DFT results

Q: What does PBE give for CoCu [Cmmm, orthorhombic]?
A: The volume is 11 Å³/atom.

Task: estimate the PBE result for zirconium germanate [I-4m2, tetragonal] (remark: doubtful).
Answer: hole mass (harmonic mean over directions) 5.601 m_e

Task: estimate the PBEsol result for HfCrC [P3m1] (on the lattice of HfMoC).
Answer: mean distance to the nearest neighbour 2.110 Å and mean distance from the Cr site to its 3 nearest neighbours 2.030 Å

Task: estimate the PBEsol result for C15 YIr2.
Answer: lowest optical phonon at the zone centre (negative if imaginary) 55.00 cm⁻¹

Q: What does r2SCAN give for magnesium metasilicate [R3c, rhombohedral]?
A: The hole mass (harmonic mean over directions) is 1.832 m_e.

Task: estimate the MS2 result for TaV2MoSe6 [R3, rhombohedral] (remark: doubtful: it includes the strain energy of another functional's geometry).
Answer: formation energy -0.7 eV/atom

Task: estimate the MACE-MPA-0 (machine-learned potential) result for Bi2RuScO6 [R3].
Answer: bulk modulus 96 GPa

Task: estimate the rev-vdW-DF2 result for NbTiS3Se [P3m1, trigonal] (remark: doubtful: the average over energy may be far from the value at the Fermi level itself, and can even change the other way).
Answer: density of states within about 0.2 eV of the Fermi level 0.587 states/eV per atom

Q: What does PBEsol give for HgZn4S5 [R3m, rhombohedral]?
A: The density is 5.074 g/cm³, the mean distance to the nearest neighbour is 2.337 Å, the lattice constant a is 3.844 Å, the lattice constant c is 47.75 Å and the mean distance from the Hg site to its 4 nearest neighbours is 2.501 Å.

Task: estimate the PBEsol result for HfSi5C6 [P3m1, trigonal].
Answer: lowest optical phonon at the zone centre (negative if imaginary) -25.67 cm⁻¹

Task: estimate the PBEsol result for CoNiIn2 [P4/mmm, tetragonal].
Answer: lowest optical phonon at the zone centre (negative if imaginary) 114.0 cm⁻¹

Q: What does PET-OMat-S (machine-learned potential) give for vacancy-ordered double perovskite cesium hexachlorostannate [Fm-3m, cubic]?
A: The volume is 35 Å³/atom.
In the lab, it shows a volume of 30.77 Å³/atom (diffraction).

Task: estimate the PBE result for an isolated sheet of WMoO6 (-0.8% biaxial strain in its plane) (remark: doubtful).
Answer: ionization energy 8.1 eV

Task: estimate the PBEsol result for Ge3SSe2 [Immm, orthorhombic].
Answer: lowest optical phonon at the zone centre (negative if imaginary) -100.8 cm⁻¹

Task: estimate the LDA (VWN) result for potassium chromium disulfide [R-3m, rhombohedral].
Answer: net magnetic moment 0.8 μB/atom

Q: What does MACE-MPA-0 (machine-learned potential) give for Mn6Zn2BN [P4/mmm, tetragonal]?
A: The elastic constant C44 is 70.97 GPa.